compound; symmetry; case; measured; functional; remark; result
beta-NaS; P63/mmc; at 6 GPa; -; PBEsol; -; electron band mass 0.54 m₀
KTl₂AsO₄; I-42m; -; -; PBE+D3(BJ); -; electron band mass 0.50 m₀
Hf₃Ta₂Se₈Te₂; P3m1; -; -; PBE+D3(BJ); -; mean atomic volume 23.6 A^3/atom
Hg₂Zn₂Se₂TeS; P3m1; -; -; r2SCAN; without LO-TO splitting; top zone-centre optical mode 300 1/cm
Cd2SSe; P3m1; +1.5% biaxial strain in the (11-20) plane; -; Stillinger-Weber (force field); -; mean atomic volume 26.8 A^3/atom
Y3TaO7; Cmcm; on the lattice of Sc3TaO7; -; r2SCAN+rVV10; -; calculated Eg 3.73 eV
Cd2GeSiO6; R3; -; -; SevenNet-0 (machine-learned potential); without LO-TO splitting; top zone-centre optical mode 701 1/cm
Mn₆IrPt; P-6m2; +0.5% equibiaxial strain in (0001); -; LDA; -; calculated Eg 0.00 eV
NiAl2; P-3m1; -2.4% uniaxial strain along [0001], other dimensions held; -; PBEsol; without LO-TO splitting; top zone-centre optical mode 389 1/cm
Nb₃Ti₂Si₃; P6₃/mcm; -; -; r2SCAN; -; "theoretical density 6.104 g cm⁻³; avg. NN distance rNN 2.599 Å; unit cell dimension a 7.510 Å; lattice parameter c 5.109 Å; average distance from the Nb site to its 15 nearest neighbors 3.010 Å"
ReO3-type aluminium trifluoride; -; -1% equibiaxial strain in (001); unstrained AlF3 (R-3c): volume 10.90 Å³/atom (diffraction); PBEsol; -; mean atomic volume 11.7 A^3/atom
BiNbO4; P-1; -; -; PBEsol; -; ΔE relative to P-4m2 -234.9 meV/atom
TaPtSi₄; Amm2; -; -; PBE; -; density of electronic states g(E) within roughly 0.2 eV on either side of the Fermi level 0.446 states/eV per atom
Zn₅S₃SeTe; Imm2; -1.5% equibiaxial strain in (001); -; r2SCAN; -; mean atomic volume 21.5 A^3/atom
Sn₂GePb; Pmm2; -; -; TPSS; -; density of electronic states g(E) within roughly 0.2 eV on either side of the Fermi level 0.137 states/eV per atom
Li₂BaTa₂O₇; I4/mmm; -; -; PBE0@PBE; -; calculated Eg (direct) 5.036 eV
Hg3Se2Te; P3m1; -; -; r2SCAN; -; "theoretical density 7.797 g cm⁻³; avg. NN distance rNN 2.700 Å; unit cell dimension a 4.467 Å; lattice parameter c 10.94 Å; average distance from the Hg site to its 4 nearest neighbors 2.737 Å"
fluorite-type nickel disilicide; -; -; -; PW91; -; "density of electronic states g(E) within roughly 0.2 eV on either side of the Fermi level 0.294 states/eV per atom; Fermi-surface average of vF 6.703 10⁵ m/s"
GaAlN₂; P4/mmm; -; -; PBEsol; -; "theoretical density 5.840 g cm⁻³; avg. NN distance rNN 2.069 Å; unit cell dimension a 2.926 Å; lattice parameter c 4.142 Å; average distance from the Ga site to its 6 nearest neighbors 2.070 Å"
HfSnGeSi3N8; Pm; at 4.5 GPa; -; PBE; -; "unit cell dimension a 7.883 Å; unit-cell parameter b 3.089 Å; lattice parameter c 7.945 Å; theoretical density 5.391 g cm⁻³; avg. NN distance rNN 1.797 Å; min. N–1NN distance 1.691 Å"
Cu₂CrO₄; C2/c; -; -; PBEsol; doubtful: it relaxed to a cell whose proportions differ from the given one's by over 8%; calculated Eg 0.00 eV
In4SeS3; P1; +1.5% biaxial strain in the (001) plane, other dimensions held; -; PBEsol+D3; -; calculated Eg 1.17 eV
germanium(IV) oxide; Cc; +1.5% equibiaxial strain in (001); unstrained GeO2 (P42/mnm): volume 9.21 Å³/atom (diffraction); PBE; -; mean atomic volume 17.3 A^3/atom
TiPtSi; Pnma; +2% equibiaxial strain in (010); -; r2SCAN+rVV10; -; lowest zone-center optical phonon frequency (negative if imaginary) 75.94 1/cm
zirconium disulphide; P2₁/c; -; ZrS2 (hexagonal, P-3m1): formation enthalpy -577.4 kJ/mol (298 K); PBE+D3(BJ); -; formation enthalpy -1.65 eV atom⁻¹
A15 trimolybdenum silicide; -; -; density 8.97 g/cm³ (cubic, theoretical density), a = 4.89 Å (cubic); PBEsol; -; "theoretical density 9.125 g cm⁻³; avg. NN distance rNN 2.503 Å; unit cell dimension a 4.863 Å; average distance from the Mo site to its 14 nearest neighbors 2.826 Å"
NbReS₄; -; 2D form, in-plane strain: +0.8%, biaxial; -; PBEsol; -; electron affinity 4.70 eV
Ba₃LaMn₂O₈; Amm2; -; -; PBE+U; -; mean atomic volume 14.9 A^3/atom
Au3Ag2Sn; C2/m; -1.5% biaxial strain in the (001) plane; -; PBEsol; -; mean atomic volume 17.6 A^3/atom
LaY; R3m; -1.5% (0001) biaxial strain, out-of-plane dimension fixed; -; r2SCAN; -; "density of electronic states g(E) within roughly 0.2 eV on either side of the Fermi level 1.409 states/eV per atom; strain energy per atom 4.285 meV/atom; half-trace of the in-plane stress tensor (compression negative) -1.325 GPa"
anhydrous magnesium chloride; P4₂/mnm; -2% equibiaxial strain in (001); unstrained MgCl2 (R-3m): band gap 9.2 eV; HSE06@PBE; -; calculated Eg 6.03 eV
In2O2Te; I4/mmm; -; -; PBE; -; mean atomic volume 18.3 A^3/atom